First-principles data

We ran r2SCAN+rVV10 on Pb$_{4}$CdSe$_{3}$Te$_{2}$ [Cm] and found that its hole effective mass (harmonic mean over directions) is 0.186 m_e. When Ge$_{5}$S$_{2}$Se$_{2}$Te [C2/m] is calculated with PET-OMat-S (machine-learned potential), the formation enthalpy is -0.15 eV/atom. We ran r2SCAN on GaAlNb$_{2}$ [C2/c] and found that its cell volume per atom is 16.7 Å³ per atom. When In2O3 [C2/m] is calculated with HSE06, the calculated band gap is 2.02 eV. When In2O3 (Ia-3) is measured, the band gap is 2.8 eV (indirect). We ran PBEsol on Mg3Y3PtCu2 [P-62m] and found that its density of states N(E) averaged over approximately E$_{F}$ ± 0.2 eV is 1.000 states/eV per atom. We ran PET-MAD-S 1.6 (machine-learned potential) on Nb2Al3 [Cmcm] and found that its formation enthalpy is -0.32 eV/atom. When In$_{2}$Ca$_{3}$O$_{6}$ [I4/mmm] (on the lattice of Sr3In2O6) is calculated with r2SCAN, the median photon energy of the optical transitions is 7.245 eV. We ran r2SCAN on SnCu$_{2}$Sr$_{2}$Ge$_{3}$ [Amm2] and found that its density of states N(E) averaged over approximately E$_{F}$ ± 0.2 eV is 0.328 states/eV per atom. When Cd$_{4}$Pt [Ccce] is calculated with MS-B86bl (remark: doubtful), the calculated band gap is 0.00 eV. When BiNbSc [I4/mmm] is calculated with r2SCAN, the formation enthalpy is -0.41 eV/atom. When HgCuNaSiS$_{4}$ [I$\bar{4}$] is calculated with HSE12s, the calculated band gap is 2.03 eV. We ran HSE06 on Sn$_{3}$U [P4/mmm] (+1.5% biaxial strain in the (110) plane) and found that its total magnetic moment per atom is 0.00 μB per atom. When Cu6PbWSe8 [F-43m] is calculated with SG4, the formation enthalpy is -0.21 eV/atom. When Al$_{3}$GaP$_{2}$As$_{2}$ [Amm2] (-2.4% biaxial strain in the (010) plane) is calculated with PBEsol, the cell volume per atom is 20.9 Å³ per atom. We ran EV93 on NbTiO$_{4}$ [I$\bar{4}$m2] and found that its calculated band gap is 0.00 eV. We ran PBEsol on Co3Zn4 [R-3m] (remark: without LO-TO splitting) and found that its ω$_{max}$(Γ) is 251 cm-1. We ran r2SCAN+D3(BJ) on Ti$_{2}$TaSe$_{6}$ [C2/m] and found that its ρ is 6.157 g/cm^3, its mean nearest-neighbor separation is 2.551 Å, its lattice constant a is 16.17 Å, its b-axis length is 3.519 Å, its c-axis lattice parameter is 7.489 Å and its conventional unit cell angle β is 108.1 deg. We ran r2SCAN on VCa$_{6}$SO$_{7}$ [F$\bar{4}$3m] and found that its formation enthalpy is -2.84 eV/atom. We ran mTASK on Ag$_{4}$Pd$_{4}$Mg [I4/mmm] (+3% biaxial strain in the (110) plane, other dimensions held) and found that its density of states N(E) averaged over approximately E$_{F}$ ± 0.2 eV is 0.295 states/eV per atom. We ran SevenNet-0+D3(BJ) (machine-learned potential) on C$_{4}$H$_{12}$CuN$_{2}$O$_{4}$ [P2$_{1}$/c] (at 2 GPa) and found that its cell volume per atom is 7.6 Å³ per atom. Measurements on C4H12CuN2O4 (P21/c) at ambient pressure find a volume of 8.71 Å³/atom (295 K, diffraction). We ran r2SCAN on UCd2O5 [C2/c] (+2% biaxial strain in the (001) plane) and found that its elastic strain energy is 3.600 meV per atom and its mean in-plane stress σ$_{∥}$ (positive = tensile) is 2.044 GPa. When AuCa$_{2}$O$_{2}$Cl [R$\bar{3}$m] (-2% biaxial strain in the (0001) plane) is calculated with PBEsol, the cell volume per atom is 18.1 Å³ per atom. When Cd$_{3}$S$_{2}$Se [C2/c] is calculated with PBEsol, the formation enthalpy is -0.51 eV/atom. When Pd$_{3}$Ni$_{3}$Ta$_{2}$Mg$_{4}$ [P4/mmm] is calculated with HSE06, the formation enthalpy is -0.39 eV/atom.